First-principles data

Calculations on In15GeTe8S16 (space group Cm) with HSEsol yield a calculated energy band gap of 1.69 eV. Calculations on BiZnReO6 (space group P21212) with DFT-HSE06 yield a calculated energy band gap of 2.94 eV. Calculations on CaPtMoO6 (space group P312) with DFT-HSE06 yield a calculated energy band gap of 2.72 eV. With DFT-HSE06, we obtain for AlB3O6 (space group P63/mmc) a calculated energy band gap of 7.06 eV. Calculations on Cu16SnSi7O24 (space group P1) with B3LYP yield a calculated energy band gap of 2.48 eV. With DFT-HSE06, we obtain for Li2MgB4C4 (space group C2/c) a calculated energy band gap of 1.87 eV. With HSE06 with spin-orbit coupling, we obtain for Cs2PtI6 (space group Fm-3m) a calculated energy band gap of 1.21 eV. In the lab, it shows an optical gap of 1.3 eV (powder, UV-vis-NIR with integrating sphere). Calculations on TmPS (space group Pnma) with DFT-HSE06 (remark: 4f levels left out) yield a calculated energy band gap of 0.43 eV. Calculations on NaSr9V6O25 (space group P3) with r2SCAN+U yield a calculated energy band gap of 1.83 eV. Calculations on Ba9Ni4Sn5O27 (space group R-3m) with DFT-HSE06 yield a calculated energy band gap of 3.27 eV. With DFT-HSE06, we obtain for AgCr2F7 (space group P-1) a calculated energy band gap of 2.96 eV. With HSE06+D3, we obtain for W4Mo5Se6S36 (space group P3) a calculated energy band gap of 2.31 eV. With an optimally tuned hybrid, we obtain for Li2CaO2 (space group P-3m1) a calculated energy band gap of 7.80 eV. Calculations on RbLi2Mn2SiAs (space group P4/nmm) with DFT-r2SCAN yield a calculated energy band gap of 0.67 eV. Calculations on Nd3Cu3Sb4 (space group I-43d) with DFT-HSE06 (remark: 4f levels left out) yield a calculated energy band gap of 0.46 eV. Calculations on BaB2O4 (space group R-3) with DFT-r2SCAN yield a calculated energy band gap of 5.03 eV. Experiment gives BaB2O4 (β, R3c) a band gap of 6.2 eV (single crystal, 298 K, direct).